First-principles data

formula  symmetry  method  result  expt.
C23H32O6  #1  r2SCAN+rVV10  band-gap shift per unit pressure 15.5 meV/GPa; theoretical band-gap deformation potential dE_g/d ln V -0.22 eV; theoretical aV (lowest direct gap) -0.26 eV; incompressibility K 14.0 GPa  -
Ba3SrGa3  P63/mmc  DFT (r2SCAN)  reflectance at 450 nm 51 %; reflectance at 550 nm 51 %; reflectance at 633 nm 50 %; reflectance at 650 nm 51 %  -
Li2MnPuSe4  #10  DFT (r2SCAN)  magnetic moment 1.1 Bohr magnetons per atom  -
BaAg2  I41/amd  DFT (r2SCAN)  cell volume per atom 30 Å³/atom  BaAg2 (Imma): volume 27.99 Å³/atom (293 K, diffraction)
CaPtAl11  #12  DFT (r2SCAN)  enthalpy of formation -0.3 eV/atom  -
Hf5Sn3Ge  #193  DFT (r2SCAN)  average imaginary part of the interband relative permittivity (800–2500 nm) 25  -
HfPd12In3  #123  DFT (r2SCAN)  mean Bader basin volume V_Bader of Hf 12.2 Å³; mean Bader basin volume V_Bader of Pd 16.6 Å³; mean Bader basin volume V_Bader of In 14.7 Å³  -
BaCdGaF7  #15  DFT (r2SCAN)  enthalpy of formation -3.2 eV/atom  -